Task: estimate the r2SCAN+rVV10 result for Ag2BaC4 [P4/mmm].
Answer: total magnetic moment per atom 0.00 μB per atom

Q: What does r2SCAN+rVV10 give for I6ScW [Fm-3m]?
A: The total magnetic moment per atom is 0.00 μB per atom.

Task: estimate the r²SCAN result for NiAs-type NiPb.
Answer: total magnetic moment per atom 0.00 μB per atom

Q: What does PBE give for CdPRaSb [P4/nmm]?
A: The total magnetic moment per atom is 0.00 μB per atom.

Task: estimate the PBE result for C5N4Si8 [P31m].
Answer: total magnetic moment per atom 0.00 μB per atom

Task: estimate the HSE06 result for BiO6Ra2Ta [C2].
Answer: total magnetic moment per atom 0.00 μB per atom

Task: estimate the r2SCAN+U result for CrCsF6 [R3m] (remark: the magnetic order is undecided).
Answer: total magnetic moment per atom 0.12 μB per atom

In experiments on GdMgPt (P-62m), the saturation moment per atom is 2.407 μB (saturation magnetization).
Task: estimate the PBE result for GdMgPt [P-62m].
Answer: total magnetic moment per atom 0.00 μB per atom

Task: estimate the r²SCAN result for Li2O2Pb [Pm].
Answer: total magnetic moment per atom 0.00 μB per atom

Q: What does PBEsol give for CoCrSi [P3m1]?
A: The total magnetic moment per atom is 0.33 μB per atom.

Task: estimate the r2SCAN+U result for VMoCl6 [R-3].
Answer: total magnetic moment per atom 0.62 μB per atom

Task: estimate the PBE result for Heusler LiPd2Ge [Fm-3m].
Answer: total magnetic moment per atom 0.00 μB per atom

Q: What does r2SCAN+rVV10 give for Cs2PbSn [C2/c]?
A: The total magnetic moment per atom is 0.00 μB per atom.

Task: estimate the PBE0 result for CoO(OH) [Pmn21].
Answer: total magnetic moment per atom 0.00 μB per atom

Task: estimate the r²SCAN result for Be2SZr2 [P-6m2].
Answer: total magnetic moment per atom 0.00 μB per atom

Task: estimate the r²SCAN result for C2KNaPt [P6_3mc].
Answer: total magnetic moment per atom 0.00 μB per atom

Q: What does r2SCAN+rVV10 give for Os2P2Sr [I4/mmm]?
A: The total magnetic moment per atom is 0.00 μB per atom.

Task: estimate the r²SCAN result for F6Mg2NaTl [P4/mmm].
Answer: total magnetic moment per atom 0.00 μB per atom

Q: What does r2SCAN+D4 give for H3IN [R-3m]?
A: The total magnetic moment per atom is 0.00 μB per atom.

Task: estimate the r²SCAN result for CdP2Sr2 [Cmc2_1].
Answer: total magnetic moment per atom 0.00 μB per atom

Task: estimate the r2SCAN+rVV10 result for HgOTl [C2/m].
Answer: total magnetic moment per atom 0.00 μB per atom

Q: What does r²SCAN give for Pd3S4U [Pm-3n]?
A: The total magnetic moment per atom is 0.31 μB per atom.

Task: estimate the r²SCAN result for ordered Na0.75Li0.25Cl [Pm-3m].
Answer: total magnetic moment per atom 0.00 μB per atom

Task: estimate the r²SCAN result for NiAuAl3 [P3m1].
Answer: total magnetic moment per atom 0.00 μB per atom

Q: What does r²SCAN give for Cu4InTi [F-43m]?
A: The total magnetic moment per atom is 0.00 μB per atom.

Task: estimate the r2SCAN+rVV10 result for Cl6CuGaK2 [Fm-3m].
Answer: total magnetic moment per atom 0.00 μB per atom

Task: estimate the r²SCAN result for Co12Fe2La2Zn3 [Cm].
Answer: total magnetic moment per atom 1.31 μB per atom

Q: What does PBE give for Hg [P6_3/mmc]?
A: The total magnetic moment per atom is 0.00 μB per atom.

Task: estimate the PBE result for DyGaPd2 [Pnma] (remark: 4f moments left out).
Answer: total magnetic moment per atom 0.00 μB per atom

Q: What does HSE06 give for Ca4N4Ti [P-1]?
A: The total magnetic moment per atom is 0.00 μB per atom.

Task: estimate the PBE result for Li3Pb [Fm-3m].
Answer: total magnetic moment per atom 0.00 μB per atom

Task: estimate the r2SCAN+rVV10 result for BaGa2GeSe6 [P1].
Answer: total magnetic moment per atom 0.00 μB per atom